Calculated properties

Crystal; Space group; Case; Theory; Result; experiment
thortveitite (Sc2Si2O7); -; -; DFT-PBEsol; "lattice parameter along the a axis 6.479 Å; b-axis lattice constant 8.488 Å; lattice parameter c 4.695 Å"; a = 6.503, b = 8.498, c = 4.682 Å (structure refinement, on the paper's own axes)
RuCd2C6N6; P-31m; As(N) defect, substitution level 1/18; vdW-DF3-opt1; "calculated largest energy gap near the Fermi level 2.104 eV; calculated gap between the highest occupied and lowest unoccupied levels 2.104 eV"; -
La4CuO7; C2/m; Hf(La) defect (8-fold site), substitution level 1/12; r2SCAN+SOC; electronic DOS in a window of about ±0.4 eV centered on the Fermi energy 0.095 states/eV per atom; -
Mg2CdZn3O6; Pm; -; DFT-HSE06; "calculated largest energy gap near the Fermi level 2.623 eV; calculated gap between the highest occupied and lowest unoccupied levels 2.623 eV"; -